Simulation summary

Crystal	Symmetry	Method	Result	measured
Ti2NbCu	#131	r²SCAN+rVV10	magnetic moment 0.00 μB per atom	-
Cl2·H2O	P2/c	r²SCAN+D4	magnetic moment 0.00 μB per atom	-
CoFe2V3O8	R-3m	r2SCAN	density 5.17 g/cm³; states at Fermi level 0.82 per eV per atom	-
PbBiO2Cl	#63	HSE06+D3	calculated least direct gap 3.00 eV; density 8.57 g/cm³; energy above competing phases -72 meV/atom	optical gap 2.45 eV (at an unstated temperature, by diffuse reflectance, on a powder), density 8.24 g/cm³ (perite, X-ray cell)